Simulation summary

Crystal & Space group & System & Functional & Calculated E$_g$ [eV] & experiment \\
\hline
SnGeSi$_{10}$ & Pm, monoclinic & - & optB88-vdW & 0.3 & - \\
InGaS$_3$ & R3c, rhombohedral & - & HSE06@PBE & 1.1 & InGaS3 (P61): band gap 2.73 eV (imaging spectroscopic ellipsometry) \\
GeSi$_3$ & P2/m, monoclinic & (0 0 1) facet, H-passivated thin film, t = 6.8 Å & GLLB-SC & 1.7 & - \\
Al$_2$O$_3$ & - & (0001) film, with a thickness of about 11 Å & PBE & 4.9 & - \\